DFT results

r2SCAN meta-GGA gives orthorhombic Ta$_{3}$Co$_{10}$Ni$_{2}$Ge (Fmmm, orthorhombic) (remark: the magnetic order is undecided) a largest atomic moment of 0.90 μB, a magnetisation of 0.43 T, a size of the spin polarisation at Fermi level of 81 % and a lead of parallel spins over the best other order of 4 meV per magnetic atom.
r2SCAN meta-GGA predicts that rhombohedral Ba$_{4}$Sr$_{5}$Mn$_{8}$TiO$_{27}$ (R3m, rhombohedral) has a largest atomic moment of 2.40 μB, a magnetisation of 0.00 T and a lead of parallel spins over the best other order of -124 meV per magnetic atom.
r2SCAN meta-GGA gives cubic RbWO$_{3}$ (Pm$\bar{3}$m, cubic) (remark: the magnetic order is undecided) a largest atomic moment of 0.05 μB, a magnetisation of 0.02 T, a size of the spin polarisation at Fermi level of 2 % and a lead of parallel spins over the best other order of 1 meV per magnetic atom.
r2SCAN meta-GGA predicts that cubic SrCe$_{2}$O$_{4}$ (Fd$\bar{3}$m, cubic) (remark: the magnetic order is undecided) has a largest atomic moment of 0.93 μB, a magnetisation of 0.18 T and a lead of parallel spins over the best other order of 1 meV per magnetic atom.
HSE06 hybrid DFT gives orthorhombic chromium borate (Pnma, orthorhombic) a largest atomic moment of 2.46 μB, a magnetisation of 0.00 T and a lead of parallel spins over the best other order of -2 meV per magnetic atom.
r2SCAN meta-GGA gives triclinic V$_{4}$CoNi$_{3}$Cu$_{4}$ (P$\bar{1}$, triclinic) a largest atomic moment of 1.01 μB and a lead of parallel spins over the best other order of -22.6 meV per magnetic atom.
r2SCAN+rVV10 predicts that monoclinic NaGdAu$_{14}$Se$_{16}$ (C2/m, monoclinic) (remark: the magnetic order is undecided) has a largest atomic moment of 6.96 μB, a magnetisation of 0.11 T and a lead of parallel spins over the best other order of -2 meV per magnetic atom.
r2SCAN meta-GGA gives monoclinic SrIr$_{3}$O$_{6}$ (C2/m, monoclinic) (remark: the magnetic order is undecided) a largest atomic moment of 0.16 μB, a magnetisation of 0.08 T, a size of the spin polarisation at Fermi level of 69 % and a lead of parallel spins over the best other order of 0.0 meV per magnetic atom.
r2SCAN meta-GGA predicts that Ni4BeHg2Zn2 (I4/mmm) (remark: the magnetic order is undecided) has a largest atomic moment of 0.12 μB, a magnetisation of 0.02 T, a size of the spin polarisation at Fermi level of 2 % and a lead of parallel spins over the best other order of 1 meV per magnetic atom.
r2SCAN meta-GGA gives hexagonal ScFe$_{4}$Zn (P6$_{3}$mc, hexagonal) a largest atomic moment of 2.60 μB, a magnetisation of 1.28 T, a size of the spin polarisation at Fermi level of 51 % and a lead of parallel spins over the best other order of 8 meV per magnetic atom.
r2SCANh predicts that tetragonal Mg$_{24}$Zn$_{4}$CrV$_{3}$O$_{32}$ (I4/mmm, tetragonal) (remark: the magnetic order is undecided) has a largest atomic moment of 3.14 μB, a magnetisation of 0.02 T and a lead of parallel spins over the best other order of -57 meV per magnetic atom.
r2SCAN meta-GGA predicts that orthorhombic La$_{2}$N$_{3}$ (Cmcm, orthorhombic) (remark: the magnetic order is undecided) has a largest atomic moment of 0.09 μB, a magnetisation of 0.07 T, a size of the spin polarisation at Fermi level of 38 % and a lead of parallel spins over the best other order of 2 meV per magnetic atom.
r2SCAN meta-GGA gives orthorhombic lanthanum monogermanide (Cmcm, orthorhombic) a largest atomic moment of 0.13 μB, a magnetisation of 0.00 T, a size of the spin polarisation at Fermi level of 0.00 % and a lead of parallel spins over the best other order of -10.5 meV per magnetic atom.
r2SCAN meta-GGA gives orthorhombic Hf$_{2}$Ni$_{3}$ (Cmcm, orthorhombic) (remark: the magnetic order is undecided) a largest atomic moment of 0.29 μB, a magnetisation of 0.00 T, a size of the spin polarisation at Fermi level of 0.00 % and a lead of parallel spins over the best other order of -2 meV per magnetic atom.
HSE06 hybrid DFT predicts that tetragonal La$_{2}$CoO$_{4}$ (I4/mmm, tetragonal) has a largest atomic moment of 2.52 μB, a magnetisation of 0.00 T and a lead of parallel spins over the best other order of -86 meV per magnetic atom. As measured, La2CoO4 (phase not stated) has an ordered moment of 2.9 μB (single crystal, for Co, same in both magnetic phases, not corrected for zero-point reduction, neutron diffraction).
r2SCAN meta-GGA gives tetragonal LuUO$_{4}$ (P4/mmm, tetragonal) (remark: the magnetic order is undecided) a largest atomic moment of 0.96 μB, a magnetisation of 0.16 T and a lead of parallel spins over the best other order of 0.0 meV per magnetic atom.
r2SCAN+U+rVV10 predicts that triclinic Cu$_{3}$Ge$_{4}$O$_{10}$(OH)$_{2}$ (P$\bar{1}$, triclinic) (remark: the magnetic order is undecided) has a largest atomic moment of 0.75 μB, a magnetisation of 0.05 T and a lead of parallel spins over the best other order of -5 meV per magnetic atom.
r2SCAN meta-GGA gives hexagonal MnFeP (P-62m) a largest atomic moment of 3.14 μB, a magnetisation of 1.53 T, a size of the spin polarisation at Fermi level of 18 % and a lead of parallel spins over the best other order of 88 meV per magnetic atom. As measured, MnFeP (Pnma) has an ordered moment of 2.6 μB (for Mn).
r2SCAN meta-GGA predicts that hexagonal Tm$_{6}$GaSb$_{2}$ (P$\bar{6}$2m, hexagonal) (remark: 4f moments left out; the magnetic order is undecided) has a largest atomic moment of 0.32 μB, a magnetisation of 0.22 T, a size of the spin polarisation at Fermi level of 46 % and a lead of parallel spins over the best other order of 3 meV per magnetic atom.
r2SCAN meta-GGA gives GdYGaHf3N3 (C2/m) a largest atomic moment of 6.91 μB, a magnetisation of 0.00 T, a size of the spin polarisation at Fermi level of 0.00 % and a lead of parallel spins over the best other order of -4 meV per magnetic atom.
r2SCAN+U predicts that monoclinic Co$_{35}$BO$_{36}$ (Pm, monoclinic) (remark: the magnetic order is undecided) has a largest atomic moment of 2.47 μB, a magnetisation of 0.00 T, a size of the spin polarisation at Fermi level of 0.00 % and a lead of parallel spins over the best other order of -55 meV per magnetic atom.
r2SCANh gives triclinic BiRhTi$_{4}$Sn$_{14}$O$_{40}$ (P$\bar{1}$, triclinic) a largest atomic moment of 0.59 μB and a magnetisation of 0.03 T.
r2SCAN+U predicts that Ca7Cu8NiO16 (Pmm2) has a largest atomic moment of 1.69 μB, a magnetisation of 0.06 T and a lead of parallel spins over the best other order of 1 meV per magnetic atom.
r2SCAN meta-GGA gives hematite (ferric oxide) a largest atomic moment of 3.70 μB, a magnetisation of 0.00 T and a lead of parallel spins over the best other order of -398 meV per magnetic atom. In the lab, it shows an ordered moment of 5 μB (α, corundum, for Fe, approximate, neutron diffraction) and a saturation magnetisation of 0.00276 T (hematite (α), weak parasitic ferromagnetism, approximate).